Simulation summary

* AlInScAg [Pmmm]: r2SCAN crystal density 6.323 g/cm³, average nearest-neighbor distance 3.002 angstrom, cell length a 4.244 angstrom, unit-cell edge length b 4.248 angstrom, c-axis length 4.293 angstrom, mean distance d_avg of the 12 nearest atoms from the Ag site 3.013 angstrom
* Sc3VCo4 [P4/mmm]: r2SCAN formation enthalpy -0.16 eV per atom
* In4AlP4Sb [Imm2]: r2SCAN arithmetic mean of the Voigt and Reuss shear moduli 33.16 GPa, modulus of elasticity (Hill average) 85.39 GPa, polycrystalline Poisson's ratio ν (Hill average) 0.287, Vickers hardness (empirical model) 5.008 GPa, longitudinal acoustic velocity (polycrystalline average) 4.895 km/s
* SnGa₄Sb₂Te [Cm]: PBEsol average volume per atom 29.2 Å3/atom
* Ag₂Mg₂Sr₃As₄ [P3̄m1]: PBEsol formation enthalpy -0.87 eV per atom
* PbSn4S5 [R-3m], +2.4% uniaxial strain along [0001], other dimensions held: PBEsol average nearest-neighbor distance 2.901 angstrom, minimum distance from Sn to its nearest neighbors 2.890 angstrom, maximum first-shell Sn–neighbour separation r_max 2.901 angstrom
* SnBr₂ [Pnma]: HSE06 computed band gap E_g 3.14 eV; vs lab value: band gap = 3.4 eV
* RbO₃I [R3m]: HSE06 computed smallest direct gap 3.930 eV; vs lab value: band gap = 4.0 eV (powder)
* AgLiCs₂Br₂Cl₂ [Pmm2]: CAM-B3LYP computed band gap E_g 6.77 eV
* wurtzite CdS [P63mc], -2% biaxial strain in the (10-10) plane: MACE-MPA-0 (machine-learned potential) E_strain 4.362 meV/atom, mean in-plane stress σ_∥ (positive = tensile) -1.289 GPa
* Al₂Mg₃Co₆Si [Immm], at 4.5 GPa: r2SCAN average volume per atom 11.5 Å3/atom
* VP₂S₆ [R3]: SOGGA11 (remark: doubtful: it includes the strain energy of another functional's geometry) formation enthalpy -0.18 eV per atom
* Nb7Co [Im-3m]: PET-OMat-S (machine-learned potential) average volume per atom 17.3 Å3/atom
* PoCl₂ [P4/mmm], initial space group P4/mmm: HSE06 electronic DOS in a window of about ±0.2 eV centered on the Fermi energy 0.433 states/eV per atom, average Fermi velocity 8.588 10⁵ m/s
* Pt₂Ti₂Se₇Te [P3m1]: rev-vdW-DF2 average volume per atom 22.3 Å3/atom
* AlCoGe [Imma]: MACE-MPA-0 (machine-learned potential) polycrystalline transverse sound velocity 2.516 km/s, Debye characteristic temperature from elastic data 343.3 K
* CdBaNaSb [F4̄3m]: r2SCAN bulk modulus 26 GPa
* Cu₃I₂ClBr₆ [C2/m], using the Ag₃I₂ClBr₆ cell parameters: PBEsol0 computed band gap E_g 1.29 eV
* In₄Pt₃Pd [Im3̄m], under uniaxial strain of +0.75% in the [110] direction: HISS+SOC computed band gap E_g 0.00 eV
* Fe3CoPt2Ni2 [Pmmm]: MACE-MPA-0 (machine-learned potential) average volume per atom 12.7 Å3/atom
* Pd10SeS7 [P1]: r2SCAN computed band gap E_g 0.00 eV
* VO2 [Cmcm]: HSE06 total magnetic moment per atom 0.33 μ_B/atom
* γ-PbGe₄O₉, ε = +3.6% along [100], all other strain components zero: OFR2 (remark: doubtful) directionally averaged hole effective mass (harmonic mean) 2.747 mₑ
* V₅Zr [Cmmm]: PBEsol crystal density 6.652 g/cm³, average nearest-neighbor distance 2.517 angstrom, cell length a 4.361 angstrom, unit-cell edge length b 13.04 angstrom, c-axis length 3.038 angstrom, mean distance d_avg of the 14 nearest atoms from the Zr site 2.889 angstrom